With vdW-DF2, we obtain for α-GeSe (space group Pnma) a calculated band gap of 1.1 eV. In the lab, it shows a band gap of 1.0 eV (single crystal, optical absorption).